Simulation summary

Compound & Space group & Case & Functional & Remark & Result & experimental value \\
\hline
LaCuAl$_{2}$Ga & I4mm & -3% biaxial strain parallel to (001) & HSE06 & - & frequency of the lowest Γ-point optical mode (negative values denote imaginary frequencies) 108.0 cm^-1 & - \\
Cd$_{2}$MnS$_{3}$ & P6$_{3}$mc & +2% biaxial strain parallel to (11$\bar{2}$0) & PET-OMat-S (machine-learned potential) & not the ground state & strain-induced change in total energy 4.825 meV atom⁻¹; mean in-plane stress (negative in compression) 1.589 GPa & - \\
Sc$_{8}$SiC$_{5}$ & I$\bar{4}$ & - & PET-OMat-S (machine-learned potential) & - & bulk modulus B 97 GPa & - \\
K$_{4}$Ca$_{2}$Cd$_{2}$Bi$_{3}$Sb & Fmm2 & - & HISS & - & V/N 36.3 Å3/atom & - \\
Zr$_{4}$CoPd & P4/mmm & constrained to the Ti$_{4}$CoPd lattice & HSE06 & - & calculated VBM–CBM gap 0.00 eV & - \\
AgRhS2 & R-3m & on the lattice of AuRhS2 & PBEsol & - & calculated VBM–CBM gap 0.64 eV & - \\
Ca$_{3}$BAsO$_{3}$ & P6$_{3}$/mmc & - & PBEsol & - & bulk modulus B 68 GPa & - \\
chalcopyrite CuInTe$_{2}$ & - & +5.4% [110]/[001] shear strain & r2SCAN & - & strain-induced change in total energy 8.226 meV atom⁻¹; shearing stress (τ) 1.606 GPa & - \\
Ca2AlBiO6 & I4/m & - & SCAN & - & CBM effective mass 0.41 m0 & - \\
LiAg$_{3}$TiSe$_{2}$S$_{2}$ & Cmm2 & - & PBEsol & doubtful: the cell and its end members may not have kept one structure & mixing energy relative to LiAg$_{3}$TiSe$_{4}$ and LiAg$_{3}$TiS$_{4}$ in the P$\bar{4}$3m structure -1.154 meV atom⁻¹ & - \\
Sc$_{6}$Sn$_{2}$C & Fm$\bar{3}$m & - & r2SCAN & - & λ 0.409; 300 K electron mean free path 3.052 nm & - \\
Ta4Rh3Au & I4/mmm & - & PET-OMat-S (machine-learned potential) & - & aggregate shear-wave velocity V$_{S}$ 2.272 km/s; θ$_{D}$ from the mean sound velocity 299.7 K & - \\
SrGe$_{2}$P$_{2}$ & C2/m & - & SCAN+rVV10 & - & N(E) within ~0.4 eV of E$_{F}$ 0.072 states/eV per atom & - \\
Sr$_{2}$LuBiO$_{6}$ & Fm$\bar{3}$m & - & r2SCAN+D3(BJ) & - & V/N 14.8 Å3/atom & - \\
VN$_{2}$F$_{4}$ & P$\bar{1}$ & - & PBEsol & - & maximum site-projected spin moment 1.100 μ_B & - \\
CaMg2Ni2 & I4/mmm & - & HSE06 & - & V/N 19.0 Å3/atom & - \\
Li$_{5}$InF$_{8}$ & I$\bar{4}$m2 & - & r2SCAN & - & calculated VBM–CBM gap 6.23 eV & - \\
LaPd$_{2}$Ga & R$\bar{3}$m & - & r2SCAN & - & V/N 20.7 Å3/atom & - \\
Sn$_{3}$TeSe$_{5}$ & R3 & (0001) plane strained biaxially by +1.5%, remaining dimensions unchanged & rVV10 & - & frequency of the lowest Γ-point optical mode (negative values denote imaginary frequencies) 48.83 cm^-1 & - \\
CaTiZnGa & F$\bar{4}$3m & - & MACE-MPA-0 (machine-learned potential) & - & isotropic shear modulus μ (Hill approximation) 13.01 GPa; Young's modulus (Voigt–Reuss–Hill average) 36.21 GPa; elastic tensor component C$_{11}$ 79.86 GPa; elastic tensor component C$_{12}$ 43.86 GPa; elastic tensor component C$_{44}$ 10.44 GPa; ν$_{VRH}$ 0.392 & - \\
AlN & P4$_{2}$/mnm & - & r2SCAN & - & V/N 10.8 Å3/atom & AlN (P63mc): volume = 10.43 Å³/atom (diffraction) \\
Ti$_{4}$C$_{2}$GeAl & P$\bar{6}$m2 & - & PBEsol & without LO-TO splitting & highest-frequency Γ mode without LO–TO splitting 657 cm^-1 & - \\
Ta$_{2}$NbAsP$_{2}$ & Amm2 & - & PBEsol & doubtful & ρ(300 K) 20.6 μΩ-cm & - \\
ZnGaAlS$_{2}$O$_{2}$ & C2 & (001) plane strained biaxially by +2%, remaining dimensions unchanged & MACE-MPA-0 (machine-learned potential) & without LO-TO splitting & highest-frequency Γ mode without LO–TO splitting 649 cm^-1 & - \\